Within r2SCAN+D4, CsNaInBi (R3m) is found to have a formation energy from the elements of -0.35 eV/atom.
Fe4Co2PtNi3 (Amm2) was studied in DFT (PBEsol), where its formation energy from the elements equals -0.05 eV/atom.
Within rVV10, C4H9PO4Se (Pc) is found to have a formation energy from the elements of -0.49 eV/atom.
TaW7 (Cmmm) was studied in PET-MAD-S 1.6 (machine-learned potential), where its formation energy from the elements equals -0.04 eV/atom.
Within OFR2, CrHf2NbN4 (C2/m) (remark: doubtful: it includes the strain energy of another functional's geometry) is found to have a formation energy from the elements of -1.40 eV/atom.
Pb2Cd2SnSe5 (R3m) (R3m order with 12% unlike pairs) was studied in DFT (PBEsol), where its formation energy from the elements equals -0.49 eV/atom.
iron trigallide (P4_2/mnm) was studied in DFT (PBEsol), where its formation energy from the elements equals -0.27 eV/atom. When FeGa3 (P42/mnm) is measured, the formation enthalpy is -99.2 kJ/mol (powder, 298 K, direct synthesis calorimetry).
ordered Ga0.625Al0.375As (R3m) was studied in PBEsol+D3 (remark: doubtful: it includes the strain energy of another functional's geometry), where its formation energy from the elements equals -0.37 eV/atom.
Within MACE-MPA-0 (machine-learned potential), Ag2NiCu2Al5 (Cm) is found to have a formation energy from the elements of -0.20 eV/atom.
Within AM05, CdMg4Se3Te2 (Cm) is found to have a formation energy from the elements of -0.93 eV/atom.
Within DFT (PBEsol), CoAg5Al (I4mm) is found to have a formation energy from the elements of 0.12 eV/atom.
Within PET-OMat-S (machine-learned potential), Sc2MnIr2NiAl2 (P-4m2) is found to have a formation energy from the elements of -0.69 eV/atom.
Within DFT (PBEsol), Cs2Hg2Se3 (C2/m) is found to have a formation energy from the elements of -0.66 eV/atom.
Within r2SCAN+rVV10, HfZrPtS6 (Cm) is found to have a formation energy from the elements of -1.37 eV/atom.
Within hybrid DFT (HSE06), ordered Ti0.0625Zr0.9375 (Pm-3m) is found to have a formation energy from the elements of 0.20 eV/atom.
W3S4Se2 (P3m1) was studied in vdW-DF2 (remark: doubtful: it includes the strain energy of another functional's geometry), where its formation energy from the elements equals -0.63 eV/atom.